DFT results

[DFT (PBE)] B6As (R-3m): volume = 9 Å³/atom
[DFT (PBE)] KSn₂AsBr₂ (P-6m2, hexagonal), [0001]–[11-20] shear strain: +3.6%: calculated band gap = 0.0 eV
[PET-OMat-S (machine-learned potential)] Hf₂ZrNbO₈ (P-4m2, tetragonal), -1.2% (001) biaxial strain: volume = 11 Å³/atom
[DFT-LDA] LiCaAlP₂ (Pmmm, orthorhombic): density of states within about 0.2 eV of the Fermi level = 0.453 states/eV per atom
[DFT-LDA] YTe₂I₂, two-dimensional structure: electron affinity = 4.7 eV
[DFT (PBE)] ordered Ge₀.₂₅Si₀.₇₅ (P2/m, monoclinic), +1% [100] uniaxial strain, lateral dimensions fixed (remark: without LO-TO splitting): highest zone-center phonon frequency = 482 cm-1; vs measured: Ge0.25Si0.75 (diamond-type random alloy, Fd-3m): highest zone-centre phonon = 502 cm⁻¹ (film, 300 K, Raman scattering)
[PET-OMat-S (machine-learned potential)] monoclinic HfO2 (P21/c), -1% biaxial strain in the (001) plane: volume = 12 Å³/atom; vs measured: unstrained HfO2 (P21/c): volume = 11.53 Å³/atom (diffraction)
[DFT (PBEsol)] Fe₃Ag₃Se₄ (Cm, monoclinic): formation energy = 0.1 eV/atom
[DFT (PBE)] Cd₂SeSO₈ (Amm2, orthorhombic), -1.6% (001) biaxial strain: lattice constant a = 7.238 Å, lattice constant b = 5.471 Å, lattice constant c = 8.671 Å, density = 4.486 g/cm³, mean distance to the nearest neighbour = 1.698 Å, shortest distance from Se to its first shell of neighbours = 1.653 Å
[PBE0] SnZn₅S₆ (P3m1, trigonal): calculated smallest direct gap = 2.226 eV
[MACE-MPA-0 (machine-learned potential)] ZrSi₄GeN₈ (I-4, tetragonal), +1.6% (001) biaxial strain: volume = 11 Å³/atom
[DFT (PBEsol)] TaAl₃ (Cmmm, orthorhombic) (remark: without LO-TO splitting): highest zone-center phonon frequency = 353 cm-1
[r2SCAN meta-GGA] CsBaVF₇ (Cmcm, orthorhombic): calculated gap between filled and empty bands at the mesh's k-points, which can be wider than the band gap (0 if under 0.1 eV) = 0.87 eV
[DFT (PBEsol)] wurtzite AlP (P6₃mc, hexagonal) (remark: without LO-TO splitting): highest zone-center phonon frequency = 434 cm-1
[DFT (PBEsol)] LiFeBiNbO₆ (Pm, monoclinic): density = 5.592 g/cm³, mean distance to the nearest neighbour = 1.917 Å, lattice constant a = 4.775 Å, lattice constant b = 3.742 Å, lattice constant c = 7.667 Å, β of the conventional cell = 92.90 °
[DFT (PBEsol)] MnF₂ (P4₂/mnm, tetragonal), fixed NiF₂ cell: calculated band gap = 1.7 eV; vs measured: unstrained MnF2 (rutile, P42/mnm): band gap = 9.0 eV
[rigid-ion Morse (force field)] SrTiO₃ (R3m, rhombohedral) (remark: doubtful): volume = 12 Å³/atom; vs measured: SrTiO3 (Pm-3m): volume = 11.85 Å³/atom (diffraction)
[PBE+D3(BJ)] Pd₃Bi₂AlBr₂ (I-4m2, tetragonal): density = 8.395 g/cm³, mean distance to the nearest neighbour = 2.766 Å, lattice constant a = 3.653 Å, lattice constant c = 27.39 Å, mean distance from the Br site to its 2 nearest neighbours = 2.914 Å
[GFN1-xTB (tight binding)] ordered Si₀.₅Ge₀.₂₅Sn₀.₂₅ (R3m, rhombohedral), uniaxial strain ε = +2.4% along [1-100] (remark: without LO-TO splitting): highest zone-center phonon frequency = 377 cm-1
[PET-OMat-S (machine-learned potential)] TiTaSiGe (Pmm2, orthorhombic): formation energy = -0.3 eV/atom
[AM05] Lu2CoRu5B4 (Cmmm), +1% biaxial strain in the (010) plane: density of states within about 0.4 eV of the Fermi level = 0.667 states/eV per atom, energy relative to the unstrained cell = 3.347 meV/atom, mean in-plane stress, positive in tension = 3.764 GPa
[PBE0@PBE] willemite-II Si₃N₄, +3% (111) biaxial strain: calculated smallest direct gap = 5.754 eV; vs measured: unstrained Si3N4 (c (cubic), Fd-3m): band gap = 4.8 eV
[PBE0@PBE] Ta2O5 (Pmm2): calculated smallest direct gap = 5.097 eV; vs measured: Ta2O5 (Amm2): band gap = 4.0 eV (powder, diffuse reflectance)
[r2SCAN meta-GGA] Ag2Cu3NiSn2 (R3m): volume = 16 Å³/atom